{"compound": "Pb2HfTiO6", "space_group": "P4mm", "method": "SevenNet-l3i5 (machine-learned potential)", "mean atomic volume [Å³ per atom]": 13.9}
{"compound": "NaFeAs", "space_group": "P4/nmm", "system": "-1.2% biaxial strain in the (001) plane", "method": "PBEsol", "mean atomic volume [Å³ per atom]": 16.9}
{"compound": "Ge3Si", "space_group": "P-3m1", "method": "LDA", "mean atomic volume [Å³ per atom]": 21.6}
{"compound": "Hf3Ti2MoN6", "space_group": "Pm", "method": "MACE-MPA-0 (machine-learned potential)", "mean atomic volume [Å³ per atom]": 10.8}
{"compound": "V3GeN", "space_group": "Cmcm", "system": "external pressure of 5 GPa", "method": "PBEsol", "mean atomic volume [Å³ per atom]": 11.3}
{"compound": "TaNbO5", "space_group": "Pmn2_1", "method": "SevenNet-0 (machine-learned potential)", "mean atomic volume [Å³ per atom]": 14.4}
{"compound": "divanadium carbide (V2C)", "space_group": "Fd-3m", "method": "PBEsol", "mean atomic volume [Å³ per atom]": 10.7, "experiment": "V2C (Pbcn): volume = 10.99 Å³/atom (diffraction)"}
{"compound": "Pd2Ge", "space_group": "Pnma", "method": "PBE", "mean atomic volume [Å³ per atom]": 15.6}
{"compound": "Zr3Ti4N7", "space_group": "C2/m", "method": "r2SCAN", "mean atomic volume [Å³ per atom]": 10.7}
{"compound": "rhombohedral BiAlO3", "system": "ε_biax = +2% in the (0001) plane", "method": "MACE-MPA-0 (machine-learned potential)", "mean atomic volume [Å³ per atom]": 12.0}
{"compound": "monoclinic tungsten diphosphide", "system": "ε_biax = -0.5% in the (001) plane", "method": "PBE", "mean atomic volume [Å³ per atom]": 14.7, "experiment": "unstrained WP2 (C2/m): volume = 14.60 Å³/atom (diffraction)"}
{"compound": "TaMo", "space_group": "Cmmm", "method": "EAM (force field)", "mean atomic volume [Å³ per atom]": 16.7}
{"compound": "HfSi5N8", "space_group": "I-4", "system": "-0.8% [001] uniaxial strain", "method": "PET-MAD-S 1.6 (machine-learned potential)", "mean atomic volume [Å³ per atom]": 10.4}
{"compound": "AuCuSn2", "space_group": "P-3m1", "system": "-1.5% [1-100] uniaxial strain", "method": "revPBE+D3(BJ)", "mean atomic volume [Å³ per atom]": 20.0}
{"compound": "Cd2SeTe", "space_group": "P3m1", "method": "PET-OMat-S (machine-learned potential)", "mean atomic volume [Å³ per atom]": 33.1}
{"compound": "NaCl-type strontium sulfide", "method": "PBEsol", "mean atomic volume [Å³ per atom]": 26.6, "experiment": "volume = 27.27 Å³/atom (diffraction)"}
{"compound": "TaSbO5", "space_group": "I4mm", "system": "at 20 GPa", "method": "PET-MAD-S 1.6 (machine-learned potential)", "mean atomic volume [Å³ per atom]": 15.4}
{"compound": "ZrTi6N7", "space_group": "C2/m", "system": "ε_biax = -1.5% in the (001) plane", "method": "SevenNet-l3i5 (machine-learned potential)", "mean atomic volume [Å³ per atom]": 9.8}
{"compound": "Hf2GeSiO8", "space_group": "I-4", "method": "PBE", "mean atomic volume [Å³ per atom]": 10.3}
{"compound": "indium(I) chloride (InCl)", "space_group": "Cmcm", "method": "PBEsol", "mean atomic volume [Å³ per atom]": 27.5, "experiment": "InCl (P213): volume = 29.56 Å³/atom (diffraction)"}
{"compound": "rock-salt rubidium chloride", "space_group": "Fm-3m", "method": "PBE", "mean atomic volume [Å³ per atom]": 37.8, "experiment": "volume = 35.60 Å³/atom (diffraction)"}
{"compound": "BiGa2N3", "space_group": "P3m1", "method": "PET-OMat-S (machine-learned potential)", "mean atomic volume [Å³ per atom]": 14.6}
{"compound": "AgGaSeTe", "space_group": "R3m", "method": "PBE+D3(BJ)", "mean atomic volume [Å³ per atom]": 24.8}
{"compound": "GeSi7", "space_group": "P-4m2", "method": "PET-OMat-S (machine-learned potential)", "mean atomic volume [Å³ per atom]": 20.8}
{"compound": "Ba2BiTaO6", "space_group": "Pmm2", "method": "SevenNet-0 (machine-learned potential)", "mean atomic volume [Å³ per atom]": 18.3}
{"compound": "diamond-cubic germanium", "method": "r2SCAN+rVV10", "mean atomic volume [Å³ per atom]": 22.6, "experiment": "volume = 22.64 Å³/atom (298 K, diffraction)"}
{"compound": "Ga3InN4", "space_group": "Amm2", "method": "PBEsol", "mean atomic volume [Å³ per atom]": 12.4}
{"compound": "ThCo2Ge2", "space_group": "P4/nmm", "method": "r2SCAN", "mean atomic volume [Å³ per atom]": 16.4}
{"compound": "B2 PdMn", "method": "PBE", "remark": "not the ground state", "mean atomic volume [Å³ per atom]": 15.2, "experiment": "volume = 15.63 Å³/atom (diffraction)"}
{"compound": "hexagonal cadmium selenide", "method": "r2SCAN+D4", "mean atomic volume [Å³ per atom]": 28.6, "experiment": "volume = 28.05 Å³/atom (diffraction)"}
{"compound": "Zr4HfCN4", "space_group": "R3m", "method": "PBEsol", "mean atomic volume [Å³ per atom]": 11.9}
{"compound": "zinc-blende ZnS", "space_group": "F-43m", "method": "PBE", "mean atomic volume [Å³ per atom]": 20.2, "experiment": "volume = 20.51 Å³/atom (diffraction)"}